Calculated properties

cubic BaFeO3 [Pm-3m] by DFT (PBEsol) -> volume 12 Å³ per atom [experimental value: BaFeO3 (R3m): volume = 13.08 Å³/atom (293 K, diffraction)]
YZnP [P-6m2] by HISS -> volume 18 Å³ per atom
Ta₅Cu [C2/m] by DFT (r2SCAN) -> volume 17 Å³ per atom
IrCu₃ [Pmmm] by DFT-LDA -> volume 12 Å³ per atom
Nb4Mo3Pt [Pmmm] by DFT (r2SCAN) -> volume 17 Å³ per atom
CaScS₂ [P6₃/mmc] by PET-OMAD-S (machine-learned potential) -> volume 19 Å³ per atom
ZnPbF₆ [R-3], +3% uniaxial strain parallel to [1-100] by MACE-MPA-0 (machine-learned potential) -> volume 16 Å³ per atom [experimental value: unstrained ZnPbF6 (R-3): volume = 13.86 Å³/atom (diffraction)]
CdAgCl₃ [P-31m] by DFT (PBEsol) -> volume 24 Å³ per atom
Lu₂TeS [R3m] by PET-MAD-S 1.6 (machine-learned potential) -> volume 23 Å³ per atom
Y₂NBr₃ [C2/m] by DFT-LDA -> volume 24 Å³ per atom
SrCdO₂ [P3₁21] by DFT (r2SCAN) -> volume 18 Å³ per atom
Ni₂In₃ [P-3m1] by DFT-LDA -> volume 17 Å³ per atom [experimental value: volume = 17.65 Å³/atom (diffraction)]
Cs₂SnCl₄I₂ [I4/mmm] by DFT (PBEsol) -> volume 35 Å³ per atom
CsCl-type PdCu, under an applied pressure of 8 GPa by DFT (r2SCAN) -> volume 13 Å³ per atom [experimental value: PdCu (Pm-3m) at ambient pressure: volume = 13.34 Å³/atom (diffraction)]
CuAu-I-type PtMn, +0.8% uniaxial strain parallel to [001] by DFT (r2SCAN) -> volume 15 Å³ per atom [experimental value: unstrained PtMn (P4/mmm): volume = 13.79 Å³/atom (diffraction)]
Pd₅Pb [R32] by DFT (PBEsol) -> volume 16 Å³ per atom
SrCaMgAs2 [Cmc21] by optB88-vdW -> volume 27 Å³ per atom
V₂MoO₈ [Cmm2] by hybrid DFT (HSE06) (remark: doubtful: it relaxed to a cell whose proportions differ from the given one's by over 8%) -> volume 14 Å³ per atom [experimental value: volume = 13.18 Å³/atom (diffraction)]
Zr₂PdAl₃ [R-3m], +1.5% uniaxial strain parallel to [1-100] by DFT (r2SCAN) -> volume 17 Å³ per atom
Bi₄Se₃ [R-3m] by rVV10 -> volume 32 Å³ per atom
Mo₆CuAg [Pm-3] by DFT (PBEsol) -> volume 15 Å³ per atom
KYS₂ [P-3m1] by DFT (r2SCAN) -> volume 26 Å³ per atom [experimental value: KYS2 (R-3m): volume = 25.54 Å³/atom (293 K, diffraction)]
ScAgIn [Pm] by HISS -> volume 21 Å³ per atom
Ge₄S₂SeTe [Cm], under an applied pressure of 0.5 GPa by MACE-MPA-0 (machine-learned potential) -> volume 23 Å³ per atom
B3 ZnO by DFT (PBEsol) -> volume 12 Å³ per atom [experimental value: ZnO (P63mc): volume = 11.90 Å³/atom (293 K, diffraction)]
CsAuS₃ [C2/c] by DFT (r2SCAN) -> volume 30 Å³ per atom
OsAl₂ [I4/mmm] by TM -> volume 14 Å³ per atom
Cs₂FeCdC₆N₆ [Fm-3m] by LAK -> volume 20 Å³ per atom
LiSr₂PO [P4/mmm] by SevenNet-0+D3(BJ) (machine-learned potential) -> volume 20 Å³ per atom
CaP₃ [C2/m] by DFT (PBEsol) -> volume 20 Å³ per atom
Mg₃Pd₆Ag₂Au [C2/m] by hybrid DFT (HSE06) -> volume 16 Å³ per atom
VPd₂Cu [P4/mmm] by SevenNet-l3i5 (machine-learned potential) -> volume 14 Å³ per atom